When diiron silicide in P-3m1, trigonal (biaxial ε∥ = +0.5%, (0001) plane) is calculated with TM, the D(E) averaged from about 0.2 eV below to about 0.2 eV above EF is 0.445 states/eV per atom, the spin polarisation of the electronic states near the Fermi level is 83.42 %, the maximum site-projected spin moment is 2.583 Bohr magnetons, the ΔE vs. the undeformed cell is 0.888 meV/atom and the avg. in-plane stress (+ = tension) is 2.869 GPa.
We ran HSE on lead silver oxide (PbAgO2) in P4/mmm, tetragonal and found that its formation energy is -0.31 eV per atom.
We ran MGGAC on ordered Cs1.5K0.5PtH2 in P-4m2, tetragonal and found that its electron band mass is 0.80 m_e.
When ordered Ba0.5Ca0.5ZnSn in P-3m1, trigonal is calculated with PET-OMat-S (machine-learned potential) (remark: doubtful: it relaxed to a cell whose proportions differ from the given one's by over 8%), the cell volume per atom is 28.0 Å^3/atom.
When ZnPbSn2P3Sb in P1, triclinic (biaxial ε∥ = +1%, (100) plane) is calculated with r²SCAN, the ΔE vs. the undeformed cell is 0.746 meV/atom and the avg. in-plane stress (+ = tension) is 0.427 GPa.
We ran r²SCAN on Ba3SrNb2O9 in P-3m1 (-1.5% biaxial strain in the (10-10) plane) and found that its cell volume per atom is 15.4 Å^3/atom. As measured, unstrained Ba3SrNb2O9 (P63/mmc) has a volume of 16.33 Å³/atom (diffraction).
We ran DFT-LDA on intermetallic WMn2Pt in P4/mmm, tetragonal (+1.6% [110] uniaxial strain) and found that its D(E) averaged from about 0.2 eV below to about 0.2 eV above EF is 0.959 states/eV per atom, its mean Fermi speed is 3.337 10⁵ m/s, its spin polarisation of the electronic states near the Fermi level is -14.28 %, its maximum site-projected spin moment is 0.827 Bohr magnetons, its ΔE vs. the undeformed cell is 3.940 meV/atom and its σ_uniaxial (tensile > 0) is 6.400 GPa.
When intermetallic FePtNi in I4mm, tetragonal (biaxial ε∥ = +1.6%, (110) plane) is calculated with PET-OMat-S (machine-learned potential) (remark: without LO-TO splitting), the highest Γ-point phonon frequency is 256 cm-1.
When hafnium cobalt phosphide (HfCoP) in P-62m, hexagonal is calculated with r²SCAN, the formation energy is -1.00 eV per atom.
When LuRu3B in Pm-3m is calculated with GGA-PBEsol, the cell volume per atom is 14.0 Å^3/atom.
We ran PET-OMat-S (machine-learned potential) on Hf2Mn3Ga in R-3m (+0.5% biaxial strain in the (0001) plane) (remark: without LO-TO splitting) and found that its highest Γ-point phonon frequency is 335 cm-1.
When KAuSe2O8 in P-1 (on the lattice of RbAuSe2O8) is calculated with PBE0, the calculated Eg^dir is 4.575 eV.
When zirconium titanium nickel silicide (ZrTi2Ni3Si3) in P3m1, trigonal (biaxial ε∥ = -1.5%, (0001) plane) is calculated with DFT-LDA, the ΔE vs. the undeformed cell is 7.114 meV/atom and the avg. in-plane stress (+ = tension) is -5.317 GPa.
When Cu2CaGeTe4 in I-42m, tetragonal is calculated with r2SCAN+D3(BJ)-ATM+SOC, the cell volume per atom is 29.9 Å^3/atom.
We ran r²SCAN on barium indium oxide (Ba2InO4) in I4/mmm, tetragonal (remark: doubtful: two programs disagree under PBEsol) and found that its D(E) averaged from about 0.2 eV below to about 0.2 eV above EF is 1.020 states/eV per atom.
When AgAlSSe in I212121, orthorhombic is calculated with HSE, the electron band mass is 0.20 m_e.
When half-Heusler HfNiPb is calculated with PET-OMat-S (machine-learned potential), the formation energy is -0.31 eV per atom.
When TiSi3C4 in P-4m2, tetragonal is calculated with HSE, the calculated band gap is 1.90 eV.
We ran GGA-PBEsol on intermetallic MgScSn2 in P4/mmm, tetragonal and found that its elastic stiffness c33 is 110.2 GPa, its elastic stiffness c44 is 19.51 GPa, its isotropically averaged Drude plasma energy is 6.192 eV, its intraband plasma frequency ωp (E ∥ ab) is 6.550 eV, its Drude ħω_p (c-axis component) is 5.406 eV and its ρ0λ averaged over transport directions is 10.34 10⁻¹⁶ Ω m².
We ran GGA-PBEsol on Sc2NS in P63/mmc and found that its D(E) averaged from about 0.2 eV below to about 0.2 eV above EF is 0.390 states/eV per atom, its modulus of rigidity (Hill average) is 111.0 GPa, its VRH Young's modulus is 267.7 GPa, its elastic stiffness c11 is 284.0 GPa, its elastic stiffness c12 is 78.97 GPa and its elastic stiffness c13 is 83.67 GPa.
When Mg2LaPd2 in I4/mmm is calculated with r2SCAN+SOC, the calculated band gap is 0.00 eV.
We ran MACE-MPA-0 (machine-learned potential) on ordered SrMo2Si1.5Ge0.5C in I4mm, tetragonal and found that its vt (polycrystal) is 3.311 km s⁻¹ and its elastic Debye temperature θD is 428.1 K.
We ran PET-OMat-S (machine-learned potential) on intermetallic TaNi in P4/nmm, tetragonal and found that its elastic stiffness c44 is 97.30 GPa, its νH is 0.345, its polycrystalline longitudinal sound velocity is 4.663 km s⁻¹, its vt (polycrystal) is 2.269 km s⁻¹ and its elastic Debye temperature θD is 311.0 K.
We ran DFT-LDA on yttrium ruthenium gallium boride (YRu2Ga2B) in P4/mmm, tetragonal and found that its formation energy is -0.61 eV per atom.